hexagonal Au₂Nb (P6/mmm) was studied in MACE-MPA-0 (machine-learned potential), where its mean atomic volume equals 17.5 Å³/atom. In experiments on it, the volume is 16.69 Å³/atom (diffraction).
Within HSE06, a (112̄0) slab of trigonal Cs₂SiH₆ (P3̄m1) (5.7 Å slab) is found to have a film thickness (nucleus to nucleus) of 4.544 angstrom and a shortest nearest-neighbor distance of 1.556 angstrom.
Within BEEF-vdW, tetragonal AlAu₈ (I4/mmm) is found to have a D(E) averaged from about 0.2 eV below to about 0.2 eV above EF of 0.305 states/eV per atom.
orthorhombic Y₈P₄Te₃Se (Imm2) was studied in PBEsol, where its D(E) averaged from about 0.4 eV below to about 0.4 eV above EF equals 0.378 states/eV per atom and its mixing enthalpy with respect to P63/mmc Y₂PTe and P63/mmc Y₂PSe equals 6.282 meV per atom.
A (110) slab of tetragonal Y₂MgCa (P4/mmm) (7.9 Å slab) was studied in HSE12s (remark: doubtful: it includes the strain energy of another functional's geometry), where its specific surface energy equals 0.83 J/m^2.
A (0001) slab of hexagonal Co₃Ta (P6₃/mmc) (10.3 Å slab) was studied in HSE06, where its net magnetization equals 0.67 μ_B/atom.
Within HSE06, a tellurium dopant on a selenium site (Te_{Se}) (site 1 of 4) in monoclinic Pb₇S₃Se₄ (Cm) (substituted fraction x = 1/12) is found to have a computed largest spacing between adjacent energy levels near the Fermi level of 0.831 eV and a computed E_gap (HOMO-LUMO) of 0.831 eV.
Within r2SCAN, the (110) surface of Cu3AsTe4 (Pmn21) (10.9 Å film) is found to have a D(E) averaged from about 0.2 eV below to about 0.2 eV above EF of 0.556 states/eV per atom.
rhombohedral TiSrSb₂ (R3̄m) was studied in PET-OMAD-S (machine-learned potential), where its lowest q = 0 optical phonon frequency ν_opt (minus sign if imaginary) equals 108.6 cm-1.
A (100) slab of orthorhombic Ga₃In₂As₂Sb₃ (Imm2) (6.5 Å slab) was studied in rev-vdW-DF2 (remark: doubtful: it includes the strain energy of another functional's geometry), where its specific surface energy equals 0.57 J/m^2.
Within MACE-MPA-0 (machine-learned potential), Sb substituting for Si in YRh4Si2 (P42/mnm) (1 in 8) is found to have a substitution energy E_sub of 1.18 eV.
Within r2SCAN+SOC, B11 TiAu (P4/nmm) is found to have a mean atomic volume of 16.7 Å³/atom. When TiAu (Pm-3m) is measured, the volume is 17.23 Å³/atom (diffraction).
A (010) slab of monoclinic WMg₃O₆ (P2₁/c) (10.6 Å slab) was studied in r2SCAN, where its CBM depth below vacuum equals 2.86 eV.
Within r2SCAN+rVV10, a neutral vacant zinc site (Va_{Zn}) (next to 1 S and 3 Se) in rhombohedral Zn₂Cd₅S₆Se (R3m) (42 atoms per supercell) (remark: doubtful: the moment doesn't fit the electron count, so bands are partly filled on this k-mesh) is found to have a net spin magnetic moment per cell of 1.008 μB and a largest single-site spin moment (m_max) of 0.148 μB.
Within PBEsol+DMFT, Ti3Se5Te (P31m) is found to have a highest long-lived on-site d-electron moment in the paramagnetic (PM) phase of 0.069 μB, a largest instantaneous d-electron local moment of 1.483 μB and a quasiparticle mass renormalization of 1.113.
A manganese dopant on a hafnium site (Mn_{Hf}) in monoclinic Cu₄Ni₃Hf₂ (C2/m) (substituted fraction x = 1/8) was studied in HSE06, where its D(E) averaged from about 0.4 eV below to about 0.4 eV above EF equals 0.344 states/eV per atom, its spin polarization P close to the Fermi level equals 3.28 %, its net spin magnetic moment per cell equals 4.261 μB and its largest single-site spin moment (m_max) equals 4.377 μB.